{"formula": "C16H20S2", "sg": "P-1", "xc": "HSE06+D3(BJ)", "remark": "doubtful: the cell isn't fully relaxed", "volume [Å³/atom]": 9.2}
{"formula": "MgLa2SnO6", "sg": "R-3", "xc": "DFT-r2SCAN", "volume [Å³/atom]": 12.9}
{"formula": "Rh", "sg": "R-3m", "case": "at 1.5 GPa", "xc": "MEAM (force field)", "volume [Å³/atom]": 13.7, "experiment": "Rh (Fm-3m) at ambient pressure: volume = 13.75 Å³/atom (diffraction)"}
{"formula": "MgY3Sn2", "sg": "P4/mmm, tetragonal", "xc": "vdW-DF-cx", "volume [Å³/atom]": 26.0}
{"formula": "FeCo2Ir2ZnGa2", "sg": "P-4m2", "xc": "DFT-r2SCAN", "volume [Å³/atom]": 12.8}
{"formula": "NaCaLuH6", "sg": "P-6, hexagonal", "case": "(11-20)-plane biaxial strain: -0.8%", "xc": "BEEF-vdW", "volume [Å³/atom]": 11.0}
{"formula": "CdGeCl4", "sg": "C2/m, monoclinic", "xc": "DFT (LDA)", "volume [Å³/atom]": 23.5}
{"formula": "TiPtO4", "sg": "C2/m", "xc": "SCAN+rVV10", "volume [Å³/atom]": 11.5}
{"formula": "ordered Hf3Al0.5Ga0.5N", "sg": "Amm2, orthorhombic", "case": "-0.8% axial strain in the [001] direction", "xc": "PET-OMat-S (machine-learned potential)", "volume [Å³/atom]": 16.6}
{"formula": "BaSrYTaO6", "sg": "I-4", "xc": "DFT-HSE06", "volume [Å³/atom]": 14.5}
{"formula": "Sc2In3YN6", "sg": "P3m1, trigonal", "xc": "DFT-PBEsol", "volume [Å³/atom]": 12.4}
{"formula": "OsO2F4", "sg": "P61", "case": "+0.5% biaxial strain in the (0001) plane", "xc": "PET-OMAD-S+D3(BJ) (machine-learned potential)", "volume [Å³/atom]": 14.3}